First-principles data

DFT-LDA run on GeSb2S4 (space group R3m) finished: volume = 22 Å³ per atom
r²SCAN run on ScGaAl2N4 (space group Cm), -3% uniaxial strain along [010] finished: volume = 11 Å³ per atom
PET-OMat-S (machine-learned potential) run on Mn2CoNi intermetallic (space group #47) finished: shear modulus (Hill average) = 116.5 GPa, Young's modulus (Hill average) = 285.5 GPa
r²SCAN+D3(BJ) run on hafnium titanium sulfide (HfTiS4) (space group #164), +1% biaxial strain in the (0001) plane (remark: without LO-TO splitting) finished: highest zone-center phonon frequency = 358 cm⁻¹
PBE+D3(BJ) run on Mg10GaBi intermetallic (space group #5) finished: formation energy = 0.0 eV per atom
PET-OMAD-S (machine-learned potential) run on Ag4Rh2HgSi (space group R3m) finished: formation energy = 0.0 eV per atom
GGA-PBEsol run on Ga4NAs2Sb (space group Pmm2) finished: volume = 20 Å³ per atom
GGA-PBEsol run on BaCaHfZrO6 (space group Pmmm) finished: density = 6.399 g/cm³, mean distance to the nearest neighbour = 2.233 Å, lattice constant a = 4.127 Å, lattice constant b = 5.843 Å, lattice constant c = 5.845 Å, mean distance from the Ca site to its 12 nearest neighbours = 2.904 Å
PET-OMat-S (machine-learned potential) run on neodymium oxychloride (space group #129), +1.5% uniaxial strain along [100] finished: energy relative to the unstrained cell = 1.161 meV/atom, uniaxial stress, positive in tension = 1.331 GPa
GGA-PBEsol run on Pt2TlZn intermetallic (space group #123), on the lattice of Pt2CdZn finished: mean distance to the nearest neighbour = 2.666 Å, mean distance from the Tl site to its 12 nearest neighbours = 2.899 Å
GGA-PBE run on La2NiSiO6 (space group #123) finished: volume = 11 Å³ per atom
GGA-PBEsol run on Ca2NI (space group #166), -1% uniaxial strain along [11-20] finished: computed smallest direct gap = 2.323 eV
GGA-PBE run on hafnium niobium carbide (HfNbC2) (space group #187) finished: density of states within about 0.2 eV of the Fermi level = 0.695 states/eV per atom, mean Fermi velocity = 2.984 10⁵ m/s
r²SCAN run on HfRh3 (space group Pm-3m) finished: density of states within about 0.2 eV of the Fermi level = 0.809 states/eV per atom, mean Fermi velocity = 4.645 10⁵ m/s
GGA-PBEsol run on V2Al5 intermetallic (space group #127), -1% uniaxial strain along [100] finished: volume = 15 Å³ per atom
PBE+U run on strontium calcium zirconium oxide (SrCaZr2O6) (space group #123) (remark: doubtful) finished: hole mass (harmonic mean over directions) = 1.283 m_e
DFT-LDA run on GeTi3O8 (space group #149), -4.5% uniaxial strain along [0001] (remark: doubtful) finished: hole mass (harmonic mean over directions) = 2.575 m_e
GGA-PBEsol run on Ce2YO3 (space group P-3m1) (remark: doubtful) finished: density of states within about 0.2 eV of the Fermi level = 1.039 states/eV per atom
GGA-PBEsol run on Pb4FeRuTa2O12 (space group #139) finished: volume = 13 Å³ per atom
MS2 run on tantalum (space group #229), +2.4% uniaxial strain along [110], other dimensions held finished: computed band gap = 0.0 eV [experimental value: unstrained Ta (Im-3m): band gap = 0 eV (a metal, no gap)]
SCAN run on Sn2Ge5Si (space group #160) (remark: doubtful) finished: density of states within about 0.2 eV of the Fermi level = 0.040 states/eV per atom
CHGNet 0.3.0 (machine-learned potential) run on Na2FBr (space group #59), -0.8% biaxial strain in the (100) plane finished: energy relative to the unstrained cell = 0.547 meV/atom, mean in-plane stress, positive in tension = -0.504 GPa
PBE+D4 run on indium antimonide (remark: without LO-TO splitting) finished: highest zone-center phonon frequency = 175 cm⁻¹ [experimental value: highest zone-centre phonon = 184.8 cm⁻¹]
DFT-LDA run on hafnium nitride (space group #194) finished: density of states within about 0.2 eV of the Fermi level = 0.348 states/eV per atom, mean Fermi velocity = 5.808 10⁵ m/s